## Y3MgCo4 (Pmm2)
r2SCAN results
volume: 19.7 A^3/atom

## Heusler ErCu2In
PBE results
volume: 18.0 A^3/atom
observed: volume = 17.58 Å³/atom (diffraction)

## GdMnO4 (P4/nmm)
r²SCAN+U results
volume: 11.5 A^3/atom

## KCr2F6 (P-1)
r²SCAN+U results
volume: 14.9 A^3/atom

## MgAu2O4 (I4_1), no spin
r2SCAN results
volume: 11.9 A^3/atom

## Ca3Ag2Si4 (Pbam)
r2SCAN results
volume: 21.7 A^3/atom

## Gd2Ni17 (R-3m)
r2SCAN results
volume: 12.3 A^3/atom
observed: Gd2Ni17 (P63/mmc): volume = 13.02 Å³/atom (diffraction)

## Na3GaP2 (Ibam)
r2SCAN results
volume: 22.6 A^3/atom

## Na-ordered gamma-NaCo2O4
r²SCAN+U results
volume: 10.8 A^3/atom

## KPrGeSe4 (P2_1)
PBE results
volume: 31.2 A^3/atom
observed: volume = 29.20 Å³/atom (298 K, diffraction)

## PtCu3 (Pm-3m)
PBE results
volume: 12.9 A^3/atom

## Cs2CoH7 (P-42m)
r2SCAN results
volume: 18.3 A^3/atom

## Sr2AsI (R-3m)
r²SCAN+rVV10 results
volume: 35.4 A^3/atom

## Li2MgCl4 (Imma)
PBE results
volume: 20.8 A^3/atom

## Na2PdGe (P63/mmc)
r2SCAN results
volume: 21.7 A^3/atom

## Sc3P2 (Pnma)
r2SCAN results
volume: 18.9 A^3/atom

## BaAu2 (Pnma)
PBE results
volume: 30.2 A^3/atom
observed: BaAu2 (P6/mmm): volume = 27.44 Å³/atom (diffraction)

## LiMnVO4 (Cmcm)
PBE results
volume: 11.4 A^3/atom
observed: volume = 11.45 Å³/atom (297 K, diffraction)

## AgBiO2 (C2/c), no spin
r2SCAN results
volume: 19.1 A^3/atom

## Ag2MnTeO6 (Imm2)
PBE results
volume: 13.0 A^3/atom

## LiPtAs (P63/mmc)
r2SCAN results
volume: 15.1 A^3/atom

## NpCoB4 (P6/mmm)
r2SCAN results
volume: 9.2 A^3/atom

## CoMnO(PO4) (C2/c)
r²SCAN+rVV10 results
volume: 10.7 A^3/atom

## NdFeGe3 (I4mm)
r2SCAN results
volume: 18.6 A^3/atom

## Na5Cu3Au2O10 (C2/m)
r²SCAN+rVV10 results
volume: 12.0 A^3/atom

## FeTiO3 (P-1)
r²SCAN+U results
volume: 10.6 A^3/atom
observed: FeTiO3 (R-3): volume = 10.53 Å³/atom (diffraction)

## IrSn4 (I4_1/acd)
PBE results
volume: 23.9 A^3/atom
observed: volume = 22.66 Å³/atom (diffraction)

## RbPtPb3 (P6_3/mmc)
r²SCAN+rVV10 results
volume: 30.4 A^3/atom

## KLiV2O6 (I-4)
r2SCAN results
volume: 15.6 A^3/atom

## D019 Mn3Ga
r2SCAN results
volume: 14.5 A^3/atom

## ZrPdSb (Pnma)
r2SCAN results
volume: 19.7 A^3/atom
observed: volume = 19.17 Å³/atom (diffraction)

## Ba2Mg15Pd2 (R-3m)
r2SCAN results
volume: 24.8 A^3/atom